Within PBEsol, LiCl (space group P63mc) is found to have a computed smallest direct gap of 5.721 eV. As measured, LiCl (NaCl structure, Fm-3m) has a band gap of 9.4 eV.

A 2D sheet of orthorhombic HfO3TeZr (space group Pmm2) (2L) was studied in HSE06@PBE, where its computed smallest direct gap equals 1.665 eV.

Within LAK, β-AlGaO3(100) (space group C2/m) (d_slab = 11.8 Å) is found to have a computed smallest direct gap of 3.805 eV. Measurements on AlGaO3 (alloy, R-3c) find a band gap of 6.45 eV (film, XPS energy-loss onset).

Within revTPSS, the (110) surface of LaSO (space group Cmce) (8.0 Å film) is found to have a computed smallest direct gap of 2.298 eV.

Within HSE06@PBE, a 2D sheet of orthorhombic ordered SnS0.5Se0.5 (space group Pmc2_1) (thickness 1 layer) is found to have a computed smallest direct gap of 1.816 eV.

cubic cadmium oxide(110) (space group F-43m) (d_slab = 10.8 Å) was studied in PBE, where its computed smallest direct gap equals 0.448 eV. In the lab, CdO (Fm-3m) shows a smallest direct gap of 2.29 eV (polycrystal, optical, degenerate n-type, annealed at 1000 C, Burstein shifted, photocurrent spectroscopy).

A 2D sheet of monoclinic zinc tungstate (space group C2/c) (thickness 1 layer) was studied in optB86b-vdW, where its computed smallest direct gap equals 3.688 eV.

Within PBE+D3(BJ), a sheet of HfSn2SSe5 (space group Cm) (2 layers) is found to have a computed smallest direct gap of 0.750 eV.

Within HSE06@PBE, rhombohedral lithium bismuthate(11-20) (space group R-3c) (d_slab = 10.9 Å) is found to have a computed smallest direct gap of 1.075 eV. Experimentally, bulk LiBiO3 (Pccn) has an optical gap of 1.7 eV (diffuse reflectance).

Within LDA, monoclinic GeN2OSi(100) (space group P2_1) (d_slab = 9.5 Å) is found to have a computed smallest direct gap of 3.147 eV.

trigonal ordered Sc0.5Ga0.5N(11-20) (space group P3m1) (d_slab = 8.5 Å) was studied in PBE, where its computed smallest direct gap equals 1.772 eV.

A 2D sheet of rhombohedral Se2SnZn (space group R3m) (3L) was studied in PBE+D3(BJ) (remark: doubtful: the gap is so narrow that the bands may be crossed or inverted), where its computed smallest direct gap equals 0.411 eV.